Simulation summary

| formula | space group | case | observed | functional | result |
|---|---|---|---|---|---|
| Zr8O7Se9 | R3, rhombohedral | no spin | - | r²SCANh | calculated minimum vertical gap between the valence and conduction bands 2.34 eV; ρ_calc 6.11 g/cm^3 |
| calcium scandium oxide CaSc2O | R-3m, rhombohedral | - | - | DFT (r2SCAN) | shear modulus μ 28 GPa; Young modulus 72 GPa |
| LuFe2Co intermetallic | R-3m, rhombohedral | (02-21) face | - | DFT (r2SCAN) | E_surf 1.97 J m⁻² |
| hexagonal WC | P-6m2 | - | volume = 10.38 Å³/atom (diffraction) | DFT (PBEsol) | cell volume per atom 10.3 A^3/atom |
| tin selenohypodiphosphate | P21/c, monoclinic | - | volume = 25.25 Å³/atom (diffraction) | r²SCAN+rVV10 | cell volume per atom 25.8 A^3/atom |
| cobalt telluride Co3Te8 | R-3, rhombohedral | - | - | DFT (r2SCAN) | shear modulus μ 44 GPa; Young modulus 104 GPa |
| Fe2CoAl4 | I4/mmm | (110) surface | - | DFT (r2SCAN) | E_surf 1.76 J m⁻² |
| Al2SiSe | I-42d | - | - | DFT (r2SCAN) | energy separation to the next conduction band at the CBM 0.08 eV; minimum splitting between the top two valence bands near the VBM 0.00 eV; smallest principal effective mass of holes 0.52 m_e; m_h* along the heaviest direction 0.80 m_e; energy separation between the VBM and the opposite-spin valence band edge 0.00 eV; separation ΔE between the top valence band and the next lower band at the hole band edge 0.45 eV |